Simulation summary

1. CaCd2P2 [P-3m1, trigonal], +0.8% uniaxial strain parallel to [11-20]: GGA-PBEsol lattice constant a 4.254 Å, lattice constant c 6.916 Å, density 4.983 g/cm³, mean distance to the nearest neighbour 2.671 Å, shortest distance from Cd to its first shell of neighbours 2.601 Å, longest distance from Cd to its first shell of neighbours 3.123 Å; vs expt.: unstrained CaCd2P2 (CaAl2Si2 type, P-3m1): density = 4.87 g/cm³ (X-ray density, X-ray diffraction); unstrained CaCd2P2 (P-3m1): a = 4.277, c = 7.031 Å (diffraction)
2. Ag3Sb [P-6m2, hexagonal], (0001) in-plane biaxial strain of +1%: PET-MAD-S 1.6 (machine-learned potential) energy relative to the unstrained cell 1.259 meV/atom, mean in-plane stress, positive in tension 0.981 GPa
3. CNb6P5 [P2/m, monoclinic]: GGA-PBEsol density 6.630 g/cm³, mean distance to the nearest neighbour 2.370 Å, lattice constant a 6.124 Å, lattice constant b 3.400 Å, lattice constant c 8.713 Å, β of the conventional cell 91.03 °
4. Zn6SSe5 [R3]: r²SCAN calculated band gap 2.02 eV